First-principles data

compound & symmetry & system & method & result & experiment \\
\hline
BiAsO4 & I-4 & at 0.5 GPa & GGA-PBEsol & relative volume variation -5.702 % & - \\
hafnium oxide (HfO$_2$) & No. 152 & - & r2SCAN+D3(BJ)-ATM & calculated E$_{gap}$ 4.99 eV & HfO2 (phase not stated): band gap = 5.68 eV \\
cobalt (Co) & No. 225 & +1.5% strain along [111], no Poisson relaxation & WC & average DOS within approximately ±0.2 eV of the Fermi level 1.135 states/eV per atom; average v$_F$ 3.832 10⁵ m/s; electron spin polarization in an energy window around E$_F$ -73.57 %; highest spin moment of any atom 1.740 μB; total energy per atom referenced to zero strain 2.932 meV atom⁻¹; stress along the uniaxial loading direction (positive for tension) 6.797 GPa & Co (cubic close-packed (fcc), nanocrystalline, Fm-3m): ordered moment = 1.8 μB (film, 21.6 nm, for Co, 300 K, SQUID magnetometry) \\
cubic barium stannate & - & initial space group: Pm-3m & GGA-PBEsol & calculated E$_{gap}$ 0.71 eV & band gap = 2.97 eV (cubic perovskite, single crystal, 300 K, STEM-EELS) \\
Ni4Al2BiSb & Pm & +0.5% uniaxial strain along [001] & PET-OMat-S (machine-learned potential) & volume per atom 15.3 Å3/atom & - \\
WSnSe4 & P3m1 & - & r2SCAN+rVV10 & volume per atom 23.7 Å3/atom & - \\
CrTaTe4 & Cmmm & - & HSE & highest spin moment of any atom 3.205 μB & - \\
SnSi$_3$Ge$_4$ & No. 38 & biaxially strained by -1% in the (010) plane & GGA-PBEsol & calculated E$_{gap}$ 0.00 eV & - \\